Zr<sub>2</sub>TiHfO<sub>8</sub> (I-42m) was studied in B3LYP, where its computed bandgap equals 5.39 eV.
ordered In<sub>0.25</sub>Al<sub>0.75</sub>P (Pm) (under 1 GPa pressure) was studied in PBEsol, where its computed bandgap equals 1.44 eV.
A 2D sheet of ReNbS<sub>4</sub> was studied in PBEsol, where its computed bandgap equals 1.21 eV.
A 2D sheet of Ga<sub>6</sub>Se<sub>5</sub>S was studied in PBE0@PBE, where its computed bandgap equals 3.81 eV.
Within PBE, BaCO<sub>3</sub> (barium carbonate) (R3m) is found to have a computed bandgap of 4.42 eV.
zinc-blende hafnium monocarbide (F-43m) (under 4 GPa pressure) was studied in MS2, where its computed bandgap equals 0.33 eV.
phenacite-type germanium(IV) nitride (+1.2% [1-100] uniaxial strain) was studied in HSE06@PBE, where its computed bandgap equals 3.55 eV.
Within LDA+SOC, a 2D sheet of Sc<sub>2</sub>SeTe<sub>2</sub> (remark: doubtful: the gap is so narrow that the bands may be crossed or inverted) is found to have a computed bandgap of 0.07 eV.
MgO (magnesia) (Fm-3m) was studied in GW (G0W0@LDA), where its computed bandgap equals 7.65 eV. Experimentally, MgO (Fm-3m) has a band gap of 8.0 eV (NaCl type).
Within PBEsol, NiCuSe<sub>2</sub> (P3m1) ((0001) biaxial strain, ε = +2%) is found to have a computed bandgap of 0.00 eV.
Within LDA, B2 CoFe (Pm-3m) (at 4.5 GPa) is found to have a computed bandgap of 0.00 eV. Experimentally, CoFe (phase not stated) at ambient pressure has a band gap of 0 eV (metallic, no gap).
ScGaN2 (P3m1) was studied in PBE0, where its computed bandgap equals 4.10 eV.
YTaO<sub>4</sub> (yttrium orthotantalate) (I-4m2) ((001) biaxial strain, ε = +1.6%) was studied in HSE06@PBE, where its computed bandgap equals 4.27 eV. Experimentally, unstrained YTaO4 (P2/c) has a band gap of 5.1 eV (powder, absorption edge and luminescence excitation).
BiPSeTe<sub>2</sub> (R3m) was studied in GW (G0W0@PBE) (remark: doubtful: the step to a band edge, which was taken from another method's bands, may not hold here), where its computed bandgap equals 0.00 eV.
MoW<sub>2</sub>Si<sub>6</sub> (C222) (+1% biaxial strain parallel to (001), zero out-of-plane strain) was studied in rev-vdW-DF2, where its computed bandgap equals 0.00 eV.
Within HSE06@PBE, WMoO6 (P4cc) (-2.4% biaxial strain in the (001) plane, other dimensions held) is found to have a computed bandgap of 2.62 eV.
Within vdW-DF, Ti<sub>4</sub>CaO<sub>8</sub> (R-3m) is found to have a computed bandgap of 0.00 eV.
NbTaLuLaO<sub>8</sub> (P2) (+2% biaxial strain parallel to (010), zero out-of-plane strain) was studied in PBE0@PBE, where its computed bandgap equals 6.22 eV.
Within PBE, W<sub>5</sub>Nb<sub>2</sub> (C2/m) is found to have a computed bandgap of 0.00 eV.
Within WC, TaTiBa<sub>2</sub>O<sub>6</sub> (P4/mmm) ((001) biaxial strain, ε = -3%) is found to have a computed bandgap of 0.00 eV.
Within PW91, 3R-CaSi2 (R-3m) (+2.4% biaxial strain in the (0001) plane) is found to have a computed bandgap of 0.00 eV. In the lab, unstrained CaSi2 (3-layer polytype, R-3m) shows a band gap of 0 eV (metallic, no gap).
Within GW (G0W0@LDA), SiGe (P3m1) (+2% biaxial strain in the (10-10) plane) is found to have a computed bandgap of 0.43 eV. In the lab, Si0.5Ge0.5 (alloy, amorphous) shows an optical gap of 1.45 eV (film, hydrogenated a-Si,Ge:H, about 50 at.% Ge, glow discharge, Tauc plot).
ScSbO<sub>4</sub> (I4<sub>1</sub>/amd) (at the lattice parameters of ScPO<sub>4</sub>) was studied in PBEsol, where its computed bandgap equals 2.56 eV.
GaBPSb (P3m1) was studied in PBEsol+D3(BJ), where its computed bandgap equals 0.58 eV.
Within revPBE, WPtS2Se2 (P-3m1) is found to have a computed bandgap of 0.00 eV.
Within optB88-vdW, α-mercury(I) molybdate (C2/c) (+2.4% uniaxial deformation along [001], cell otherwise fixed) is found to have a computed bandgap of 1.59 eV.
Within LDA, HfLa<sub>2</sub>BaO<sub>6</sub> (P2<sub>1</sub>/c) is found to have a computed bandgap of 3.71 eV.
Within PBEsol, ordered Hf<sub>0.6</sub>Zr<sub>0.4</sub>O<sub>2</sub> (R-3m) (under 8 GPa pressure) is found to have a computed bandgap of 3.54 eV.
4H-SiC (P63mc) (started as P63mc (form 1)) was studied in HSE06+D3(BJ) (remark: doubtful: the step to a band edge, which was taken from another method's bands, may not hold here), where its computed bandgap equals 3.19 eV. In experiments on it, the band gap is 3.2 eV (4H, scanning tunnelling spectroscopy).
Within PBE, ordered RuGe<sub>0.25</sub>Si<sub>0.75</sub> (R3) (-1.5% [0001] uniaxial strain) is found to have a computed bandgap of 0.17 eV.
Within r2SCAN, Ga<sub>2</sub>CS (P3m1) ((0001) biaxial strain, ε = +2%) is found to have a computed bandgap of 1.56 eV.
Within PBEsol, SnAu<sub>2</sub>Ag (F-43m) is found to have a computed bandgap of 0.00 eV.